Computed values

At the HSE06 level, Sr$_{2}$NiCuSb$_{2}$ [P-6m2] ((0001) plane strained biaxially by -2.4%) shows a volume of 25.0 Å³ per atom.
At the rVV10 level, IF3 [Cmc21] (at 2 GPa) shows a lattice constant a of 5.219 Å, a lattice constant b of 7.263 Å, a lattice constant c of 6.708 Å, a density of 4.804 g/cm³, a mean distance to the nearest neighbour of 2.012 Å and a shortest distance from F to its first shell of neighbours of 1.940 Å.
At the PET-OMat-S+D3(BJ) (machine-learned potential) level, CaO$_{2}$ (calcium dioxide) [Pna2$_{1}$] ((001) plane strained biaxially by -2%) shows an energy relative to the unstrained cell of 5.424 meV/atom and a mean in-plane stress, positive in tension of -3.541 GPa.
At the PBEsol level, ordered Mg$_{0.5}$Hg$_{0.5}$Te [P-4m2] shows a volume of 34.0 Å³ per atom.
According to HISS, CsRb$_{3}$Au$_{2}$HCl [Pm] has a bulk modulus of 11 GPa.
According to vdW-DF2, VAsO$_{5}$ (vanadium(V) oxide arsenate) [P4/nmm] has a hole mass (harmonic mean over directions) of 1.862 m_e.
According to PBEsol, BaZrV2O8 [P-3m1] has an elastic constant C33 of 100.5 GPa, an elastic constant C44 of 24.17 GPa, a Poisson's ratio (Hill average) of 0.330, a longitudinal speed of sound in a polycrystal of 5.222 km/s, a transverse speed of sound in a polycrystal of 2.632 km/s and an elastic Debye temperature of 345.3 K.
According to r²SCAN, CsRbCaBr$_{4}$ [I4mm] has a calculated smallest direct gap of 5.042 eV.
At the r2SCAN+SOC level, ScGaAl$_{2}$N$_{4}$ [Pmm2] shows a volume of 11.6 Å³ per atom.
According to PET-OMat-S+D3(BJ) (machine-learned potential), 2H-tungsten(IV) sulfide [P6$_{3}$/mmc] has a mean lattice thermal conductivity at 300 K of 127.4 W/(m K), a lattice thermal conductivity across the c axis at 300 K of 189.6 W/(m K), a lattice thermal conductivity along the c axis at 300 K of 3.054 W/(m K) and a mean lattice thermal conductivity at 300 K with a single isotope of each element of 177.7 W/(m K). Experiment gives it a thermal conductivity of 53 W/(m K) (bilayer), a thermal conductivity of 124 W/(m K) (in the basal plane, 295 K) and a thermal conductivity of 1.7 W/(m K) (along c, 295 K).
At the HSE06 level, InGa$_{2}$N$_{2}$Sb [Cm] shows a volume of 19.3 Å³ per atom.
According to HSE06, LaScO3 [P-6m2] has a volume of 18.5 Å³ per atom. In experiments on LaScO3 (Pnma), the volume is 13.31 Å³/atom (diffraction).
According to HSE06, LaMg$_{2}$Cu$_{2}$ [I4/mmm] has a bulk modulus of 53 GPa.
According to PBEsol, TaPO5 [P4/nmm] has a calculated smallest direct gap of 4.262 eV.
At the HSE06 level, MgSc$_{2}$Ag [Fm-3m] shows a calculated band gap of 0.00 eV.
According to r²SCAN, ordered In$_{0.4}$Ga$_{0.6}$N [I-4m2] (under an applied pressure of 2 GPa) has a volume of 12.8 Å³ per atom.